{"compound": "rhombohedral InSe", "system": "two-dimensional (2D) nanosheet, 1-layer slab", "method": "HSE06@PBE", "computed band gap [eV]": 2.3, "measured": "InSe (gamma, layered, R3m): optical gap = 1.9 eV (few layers, 2 layers, photoluminescence)"}
{"compound": "YNi2B2C", "space_group": "#139", "system": "(100) slab, thickness t = 5.3 Å", "method": "PBE", "surface energy [J/m2]": 2.1}